{"formula": "wurtzite AlN", "case": "-1.5% uniaxial strain along [11-20]", "xc": "GW (G0W0@PBE)", "computed band gap [eV]": 5.75, "experimental value": "unstrained AlN (2H, P63mc): band gap = 6.2 eV (direct)"}
{"formula": "SnCdSeTe", "sg": "Pmn21", "case": "on the lattice of SnGeSeTe", "xc": "rev-vdW-DF2", "computed band gap [eV]": 0.00}
{"formula": "Sr2LaNbO6", "sg": "I4/m", "xc": "HSE", "computed band gap [eV]": 4.57}
{"formula": "CaZn2P2", "sg": "P-3m1", "case": "+1.5% biaxial strain in the (10-10) plane", "xc": "PBE0", "computed band gap [eV]": 2.04}
{"formula": "MgZn2S2Se", "sg": "P3m1", "xc": "GW (G0W0@PBEsol)", "computed band gap [eV]": 2.56}
{"formula": "In3GaP3Sb", "sg": "Pm", "case": "+1% uniaxial strain along [010]", "xc": "rSCAN", "computed band gap [eV]": 0.00}
{"formula": "Mn3AuZn4", "sg": "Cmmm", "xc": "WC", "computed band gap [eV]": 0.00}
{"formula": "BaFe2P2Br2", "sg": "C2/m", "xc": "r²SCAN", "computed band gap [eV]": 0.00}
{"formula": "delafossite ScCuO2", "sg": "R-3m", "case": "+2.4% uniaxial strain along [0001]", "xc": "GW (G0W0@PBE)", "computed band gap [eV]": 3.50, "experimental value": "unstrained ScCuO2 (3-layer polytype, R-3m): optical gap = 3.88 eV (powder, UV-vis absorption spectra)"}
{"formula": "Mn2STe", "sg": "R-3m", "xc": "GGA-PBEsol", "remark": "not the ground state", "computed band gap [eV]": 0.00}
{"formula": "GaAl2P3", "sg": "Cc", "case": "+3.6% biaxial strain in the (010) plane, other dimensions held", "xc": "HSE06@PBE", "computed band gap [eV]": 2.28}
{"formula": "GaVTe4", "sg": "P2/m", "case": "-1.5% uniaxial strain along [001]", "xc": "r²SCAN", "computed band gap [eV]": 0.00}